Simulation summary

DFT-LDA predicts that O5SbV (space group C2/c, No. 15) has a theoretical widest DOS gap near the Fermi level EF of 1.800 eV and a theoretical energy of the lowest unoccupied state relative to the highest occupied state of 1.800 eV.
WC gives MnOsTa2 (space group P4/mmm, No. 123) a density of states N(E) averaged over approximately EF ± 0.4 eV of 0.812 states/eV per atom, an electron spin polarization in an energy window around EF of 25.18 % and a largest local magnetic moment (spin contribution) of 0.355 μB.
r²SCAN gives Pd substituting for Cu (site 2 of 4) in Y3Cu8Ga (space group Cm) (1 in 24) an energy of substitution of -1.16 eV.
SevenNet-l3i5 (machine-learned potential) predicts that the (100) surface of MoPd7 (space group I4/mmm, No. 139) (d_slab = 3.9 Å) has a specific surface energy of 1.39 J/m^2.
r²SCAN gives the (010) surface of MgS4Zn3 (space group Cm, No. 8) (d_slab = 3.8 Å) a specific surface energy of 0.45 J/m^2.
optB88-vdW predicts that the (11-20) surface of As2C2Nb3Ti (space group P3m1, No. 156) (d_slab = 8.2 Å) (remark: doubtful: it includes the strain energy of another functional's geometry) has a specific surface energy of 2.47 J/m^2.
SOGGA11 predicts that a neutral native Ru interstitial (Ru_i) in KO6RuTe (space group P312, No. 149) (periodic cell with 27 atoms) (remark: not the ground state) has a total spin moment ms of the cell of 7.001 μB and a largest local magnetic moment (spin contribution) of 1.416 μB.
AM05 gives a neutral vacant Pd site (Va_Pd) (4-fold site) in AgAl4Pd3Y2 (space group P-4m2, No. 115) (periodic cell with 30 atoms) a density of states N(E) averaged over approximately EF ± 0.4 eV of 0.621 states/eV per atom.
r²SCAN predicts that Cu substituting for Ti in B2 TiRu (space group Pm-3m) (6.25% Cu) has a lattice parameter a of 3.058 angstrom, an avg. dopant–NN distance (8 neighbors) of 2.693 angstrom and a per-atom volume change ΔV/V0 of -0.760 %.
r²SCAN predicts that Mg5STe4 (space group I-4m2, No. 119) has a mean atomic volume of 31.2 Å^3/atom.
r²SCAN gives Au3Ag (space group Pmm2) a reflectivity at 589 nm of 79.78 %, a refractive index at a wavelength of 589 nm of 0.627, an optical extinction coefficient at a wavelength of 589 nm of 3.124, a refractive index at a wavelength of 193 nm of 1.364 and an optical extinction coefficient at a wavelength of 193 nm of 1.334.
LDA (VWN) predicts that GeSe (space group R-3m, No. 166) has a theoretical band-gap energy of 0.00 eV. As measured, GeSe (Pnma) has a band gap of 1.13 eV (single crystal, room-temperature absorption).